K$_2$CuLaCl$_6$ in Fm$\bar{3}$m, No. 225, at p = 8 GPa by DFT-PBEsol => cell volume per atom 23.8 Å^3/atom
FeCoB in Ima2, No. 46 by DFT-PBEsol => formation energy -0.35 eV per atom
C54 TiSi2 in Fddd, +3% uniaxial strain along [001], other dimensions held by PET-OMAD-S (machine-learned potential) => E(ε) − E(0) 12.96 meV per atom, uniaxial stress (tension positive) 9.645 GPa
AuGaSeTe in R3m, No. 160, biaxially strained by +1% in the (0001) plane, cell otherwise fixed by DFT-PBEsol => mean nearest-neighbor separation 2.513 Å, minimum first-shell distance around Te 2.743 Å
IrWO5 in Amm2, -1.6% biaxial strain in the (001) plane by DFT (LDA) => DOS within ~0.2 eV of E$_F$ 0.226 states/eV per atom
FeVO$_4$ (iron vanadate) in Cmmm, No. 65 by SevenNet-0 (machine-learned potential) => cell volume per atom 10.5 Å^3/atom [measured: FeVO4 (Cmcm): volume = 11.86 Å³/atom (diffraction)]
BaCaHf$_2$O$_6$ in I$\bar{4}$2m, No. 121, at p = 3 GPa by PW91 => cell volume per atom 13.7 Å^3/atom
WSe2, sheet by DFT-r2SCAN => vacuum work function 5.20 eV
NbRu$_2$Pt in Fm$\bar{3}$m, No. 225 by DFT (LDA) (remark: without LO-TO splitting) => highest optical phonon frequency at Γ 154 cm-1
Ti3WCo8 in R3m by MS2 (remark: doubtful: it includes the strain energy of another functional's geometry) => formation energy -0.23 eV per atom
InGaPAs in P3m1, No. 156 by PBE0 => calculated bandgap energy 1.22 eV
In$_4$SbP$_3$ in P$\bar{4}$3m, No. 215, biaxially strained by +1.5% in the (001) plane by DFT-r2SCAN => D$_{calc}$ 4.942 g cm⁻³, mean nearest-neighbor separation 2.621 Å, minimum first-shell distance around In 2.599 Å, maximum first-shell bond length around indium 2.763 Å, strain component in the direction normal to (001) -1.613 %
LaOCl in P4/nmm by DFT-PBEsol => total (electronic + ionic) dielectric constant 15.4 [measured: LaOCl (P4/nmm): static permittivity = 10.8 (nanostructure, along c)]
GeSnO$_4$ in P6$_3$, No. 173 by DFT-PBEsol => cell volume per atom 20.4 Å^3/atom
Co$_3$Pd in Imm2, No. 44, moments aligned ferromagnetically by DFT-PBEsol => magnetization M 1.41 μ_B/atom
Cd$_2$ZnSe$_3$ in P3m1, No. 156 by Stillinger-Weber (force field) => cell volume per atom 25.9 Å^3/atom
Ta3Nb2C5 in R-3m, -0.5% biaxial strain in the (0001) plane by DFT-PBEsol => DOS within ~0.2 eV of E$_F$ 0.332 states/eV per atom, E(ε) − E(0) 1.136 meV per atom, average in-plane stress (σ$_{xx}$ + σ$_{yy}$)/2 (tensile > 0) -3.259 GPa
ScSbSe2Te in P2/m by rev-vdW-DF2 => conduction-band effective mass 0.39 m₀
EuScMn4P4 in P2/m by SevenNet-0 (machine-learned potential) => incompressibility 91 GPa
WO$_2$ (tungsten dioxide), freestanding sheet by SevenNet-l3i5 (machine-learned potential) => minimum optical phonon frequency ω$_{min}$ at the Γ point (imaginary modes negative) 255.8 cm-1
Cs$_2$Sn$_2$Br$_3$I$_3$ in Cmmm, No. 65, uniaxial strain ε = -1.5% along [100] by DFT-PBEsol => E(ε) − E(0) 1.404 meV per atom, uniaxial stress (tension positive) -0.728 GPa
MgCdS$_2$ in R$\bar{3}$m, No. 166, at p = 4 GPa by DFT-PBE => cell volume per atom 18.5 Å^3/atom
VPtS$_4$ in P2/m, No. 10 by RPBE => DOS within ~0.2 eV of E$_F$ 0.413 states/eV per atom, spin polarization ratio near the Fermi energy 78.58 %, highest spin moment of any atom 1.135 Bohr magnetons
ZrCd$_2$ in I4/mmm, No. 139, biaxially strained by +1.5% in the (001) plane by DFT-PBEsol => cell volume per atom 20.7 Å^3/atom